Calculated properties

Calculations on wurtzite mercuric selenide with PET-OMat-S (machine-learned potential) yield a mean atomic volume of 31 Å³ per atom. In the lab, HgSe (F-43m) shows a volume of 27.98 Å³/atom (diffraction).
Calculations on Ba2HgCuO4 (space group P4/mmm) (under biaxial strain of +0.8% in the (100) plane) with GGA-PBEsol yield a density of states N(E) averaged over approximately EF ± 0.2 eV of 0.090 states/eV per atom, a strain energy per atom of 0.764 meV atom⁻¹ and an average in-plane stress (σxx + σyy)/2 (tensile > 0) of 1.024 GPa.
Calculations on NiAs-type molybdenum mononitride (space group P6_3/mmc) (+1.2% [0001] uniaxial strain) with LDA yield a mean atomic volume of 10 Å³ per atom. In experiments on unstrained MoN (P63mc), the volume is 10.01 Å³/atom (diffraction).
With GGA-PBE, we obtain for Ga2Al4AsPSb4 (space group P3m1) (-0.8% biaxial strain in the (0001) plane) a strain energy per atom of 1.422 meV atom⁻¹ and an average in-plane stress (σxx + σyy)/2 (tensile > 0) of -0.998 GPa.
With GGA-PBE, we obtain for CdPbAs2 (space group P-4m2) (P = 2 GPa) (remark: doubtful) a density of states N(E) averaged over approximately EF ± 0.2 eV of 0.148 states/eV per atom.
Calculations on W3SnSe5Te3 (space group Pm) (-1.5% [010] uniaxial strain) with PBE+D3(BJ) yield a density of states N(E) averaged over approximately EF ± 0.4 eV of 0.289 states/eV per atom, a strain energy per atom of 1.951 meV atom⁻¹ and an applied uniaxial stress (σ > 0 for tension) of -1.948 GPa.
Calculations on rutile stannic oxide (+2.4% (110) biaxial strain, out-of-plane dimension fixed) with HSE06@PBE yield a computed bandgap energy of 1.8 eV. In the lab, unstrained SnO2 (rutile, P42/mnm) shows a band gap of 3.7 eV (0 K).
Calculations on titania-B with GGA-PBEsol yield a mh* (harmonic average over directions) of 3.785 m_0. Experimentally, TiO2 (anatase, I41/amd) has a hole mass of 0.8 m_e (298 K).